Sc6Ir2O [P2_1/c, monoclinic] | r2SCAN | bulk modulus 96 GPa
Lu2WO6 [P2/c, monoclinic] | r2SCANh | energy of formation -3.28 eV/atom
ScS (scandium monosulphide) [P6_3/mmc, hexagonal] | r2SCAN | energy of formation -2.10 eV/atom; vs experiment: ScS (Fm-3m): formation enthalpy -413 kJ/mol (powder, 298 K, mass-loss Knudsen effusion)
CuZn2 [P-3m1] | r2SCAN+rVV10 | shear modulus 36 GPa | Young's modulus 99 GPa
Ag2SiTe3 [Cmc2_1, orthorhombic], temperature: 600, bands: hse06, carriers: holes, doping: 19 | perturbation theory (r2SCAN) | electronic permittivity, as AMSET was given it 10.2
Cu6Be6Zn [I4/mmm, tetragonal] | r2SCAN | shear modulus 74 GPa | Young's modulus 191 GPa
Ni3Be2Si4 [Imm2, orthorhombic] | isotropic Eliashberg theory in PBEsol | superconducting temperature by isotropic Eliashberg theory 4.0 K
Li6SnGe [P4/mmm] | r2SCAN | resistivity at 300 K of a square wire 8 nm wide in r2SCAN 29.1 μΩ cm
HfNb5 [P-3m1, trigonal] | r2SCAN+rVV10 | energy of formation 0.04 eV/atom
InSiAsS [R3m, rhombohedral] | HSE06 | complexity factor of the electrons in HSE06 5.7 | electron mass in HSE06, in the lightest direction 0.28 mₑ | electron mass in HSE06, in the heaviest direction 0.64 mₑ | least vertical distance from the electrons' band to the next, near its edge, in HSE06 0.49 eV | assured complexity factor of the electrons in HSE06 5 | assured density-of-states mass of the electrons in HSE06 1.03 mₑ
ordered In0.75Ga0.25Bi [P-43m, cubic] | r2SCAN+rVV10 | volume 32.4 Å³/atom
Ag2SiO3 (silver metasilicate) [P2_1/c, monoclinic] | r2SCAN | shear modulus 18 GPa | Young's modulus 49 GPa
LiHf4Te8 [C2/m, monoclinic] | r2SCAN+rVV10 | energy of formation -1.01 eV/atom
Ca3Ta2N4 [P-3m1, trigonal] | PBEsol | volume 13.8 Å³/atom
BeNbTe [Cmcm] | r2SCAN+rVV10 | volume 18.9 Å³/atom
AgBiS2 (silver bismuth sulphide) [P3_121, trigonal] | r2SCAN | bulk modulus 40 GPa
HfP2O7 (hafnium diphosphate) [P2_1, monoclinic] | r2SCAN | energy of formation -2.87 eV/atom
CuBe4Si [F-43m, cubic], spin-orbit: if heavy | r2SCAN | logarithmic mean energy of the phonons that couple in r2SCAN, with any correction for spin-orbit coupling 30.1 meV | London penetration depth without defects in r2SCAN, with any correction for spin-orbit coupling 36 nm | coherence length without defects in r2SCAN, with any correction for spin-orbit coupling 168 nm | spread of the superconducting gap over the Fermi surface in r2SCAN, with any correction for spin-orbit coupling 30 % | product of λ and the phonons' mean square energy in r2SCAN, with any correction for spin-orbit coupling 913 meV²
MnGe3O8 [Immm, orthorhombic], (010) slab | r2SCAN | surface energy 1.08 J/m2
SnCl3 [R-3c, rhombohedral] | r2SCAN+rVV10 | net moment 0.00 μB/atom
Sr3YO4 [Pm-3m, cubic] | r2SCAN | net moment 0.00 μB/atom
La4Tl3 [I4/mmm, tetragonal] | r2SCAN, from the optical spectrum | plasma energy of the free electrons 3.01 eV
Mg3Nb6O11 [P-3m1, trigonal], (01-11) slab | r2SCAN+rVV10 (remark: may be polar) | surface energy 1.89 J/m2
LuB [R-3m, rhombohedral] | r2SCAN+rVV10 | net moment 0.00 μB/atom